Computed values

9R-BaRuO3 (R-3m) / rVV10 / volume: 14.2 Å³/atom [experiment: volume = 13.78 Å³/atom (diffraction)]
wulfenite (PbMoO4) (I41/a) / SCAN / volume: 14.8 Å³/atom [experiment: volume = 14.88 Å³/atom (diffraction)]
Cr5Si3 (I4/mcm) / BLYP / volume: 12.2 Å³/atom [experiment: volume = 12.18 Å³/atom (diffraction)]
Cu2S4SnTl2 (Ibam) / RPBE / volume: 25.4 Å³/atom [experiment: volume = 22.58 Å³/atom (175 K, diffraction)]